HSE06 gives AsRhTe [P2$_1$3, no. 198] a theoretical smallest direct gap of 1.401 eV.
HSE06 gives ordered K$_{0.25}$Rb$_{0.75}$ClF [Amm2, no. 38] (+3.6% shear strain between [001] and [100]) (remark: without LO-TO splitting) a highest zone-center phonon frequency of 484 cm⁻¹.
r2SCAN predicts that Br$_5$Cs$_3$RbTl [P1, no. 1] has a shear modulus (Hill average) of 5.51 GPa, a Young's modulus (Hill average) of 14.42 GPa, a highest zone-centre vibration of the computed cell of 90.13 cm⁻¹, an energy of mixing from Cs4TlBr5 and Rb4TlBr5 in the I4 structure of 3.452 meV/atom, a Poisson's ratio (Hill average) of 0.309 and a longitudinal speed of sound in a polycrystal of 2.230 km/s.
PBEsol predicts that AcAlLi$_2$STe$_3$ [Cm, no. 8] has a mean electronic relative permittivity of 8.176 and a long-wavelength refractive index (mean over directions) of 2.859.
PBEsol gives Al$_2$As$_3$Ga [Imm2, no. 44] (at 2 GPa) (remark: without LO-TO splitting) a highest zone-center phonon frequency of 368 cm⁻¹.
HSE06 predicts that Nb3W5 [Cmmm] has a volume of 16.4 Å³ per atom.
LDA predicts that ordered Cd$_{0.25}$Zn$_{0.75}$Se [P$\bar{4}$m2, no. 115] (+1.5% biaxial strain in the (110) plane) has an energy relative to the unstrained cell of 2.373 meV/atom and a mean in-plane stress, positive in tension of 1.074 GPa.
HSE06 predicts that Au$_2$BaMgO$_8$V$_2$ [P$\bar{3}$, no. 147] (on the lattice of BaMgAg2V2O8) (remark: without LO-TO splitting) has a highest zone-center phonon frequency of 922 cm⁻¹.
PET-MAD-S 1.6 (machine-learned potential) predicts that CMo$_2$Nb [Cmcm, no. 63] has a volume of 13.5 Å³ per atom.
r2SCAN gives Al$_3$AsSb$_2$ [Cm, no. 8] a density of 4.067 g/cm³, a mean distance to the nearest neighbour of 2.553 Å, a lattice constant a of 22.08 Å, a lattice constant b of 4.253 Å, a lattice constant c of 7.366 Å and a β of the conventional cell of 109.4 °.
LDA gives C$_2$HfMo$_3$N$_2$ [P3m1, no. 156] a density of states within about 0.2 eV of the Fermi level of 0.351 states/eV per atom.
LDA+SOC gives IrMg$_4$Mn [I422, no. 97] a net magnetic moment of 0.65 μB per atom.
PBEsol predicts that zinc-blende AlN (-1% biaxial strain in the (001) plane) has a theoretical smallest direct gap of 4.081 eV. In experiments on AlN (F-43m), the smallest direct gap is 5.93 eV (film, spectroscopic ellipsometry).
r2SCAN+D3(BJ) predicts that SrMgTi2O6 [Fm-3m] (remark: doubtful) has a hole mass (harmonic mean over directions) of 1.261 m_e.
HSE12s+SOC predicts that C$_4$MoNbW$_2$ [Cmm2, no. 35] has a density of states within about 0.2 eV of the Fermi level of 0.308 states/eV per atom.
rVV10 gives hexagonal Sb$_2$Te [P$\bar{3}$m1, no. 164] (+2% biaxial strain in the (0001) plane) a density of states within about 0.2 eV of the Fermi level of 0.053 states/eV per atom, an energy relative to the unstrained cell of 5.529 meV/atom and a mean in-plane stress, positive in tension of 1.319 GPa.
PET-OMat-S (machine-learned potential) gives AlN$_3$Sc$_2$ [Pmmm, no. 47] a bulk modulus of 208 GPa.
LDA (VWN) gives MoNi$_4$ReTi$_6$ [I4/mmm, no. 139] a density of states within about 0.4 eV of the Fermi level of 1.057 states/eV per atom.
r2SCAN predicts that KRbRuSe2Cl4 [I-4m2] has a mean electron effective mass of 0.75 electron masses.
SevenNet-l3i5 (machine-learned potential) predicts that AgBr$_6$Cs$_2$P [Fm$\bar{3}$m, no. 225] (remark: without LO-TO splitting) has a highest zone-center phonon frequency of 244 cm⁻¹.
r2SCAN predicts that ordered Mg$_{0.5}$Hg$_{0.5}$Se [I$\bar{4}$2d, no. 122] (-2% uniaxial strain along [001]) has an energy relative to the unstrained cell of 0.850 meV/atom and a uniaxial stress, positive in tension of -0.476 GPa.
PBEsol gives NbIrCu4 [F-43m] a Poisson's ratio (Hill average) of 0.311, a longitudinal speed of sound in a polycrystal of 5.484 km/s, a transverse speed of sound in a polycrystal of 2.873 km/s and an elastic Debye temperature of 412.6 K.
HSE06 gives Ba$_2$BiI [R$\bar{3}$m, no. 166] a theoretical smallest direct gap of 1.570 eV and a hole mass (harmonic mean over directions) of 0.555 m_e.
PBEsol gives C$_4$TaZr$_3$ [Pm$\bar{3}$m, no. 221] a density of states within about 0.2 eV of the Fermi level of 0.214 states/eV per atom.